DFT-r2SCAN predicts that pyrochlore O7Sn2Ta2 has a distance to the next valence band of 0.00 eV.
DFT-HSE06 gives calcium magnesium silicide (F-43m, #216) a calculated band gap of 1.08 eV. Experiment gives CaMgSi (Pnma) a band gap of 0.26 eV (photoemission).
r²SCAN+rVV10 predicts that KS2Sb (C2/c, #15) has a mean Bader charge (K) of 0.82 e, a mean Bader charge (Sb) of 1.20 e and a mean Bader charge (S) of -1.01 e.
r²SCAN+rVV10 gives LaSe2Tl (P6_3/mmc, #194) a distance to the next valence band of 0.69 eV.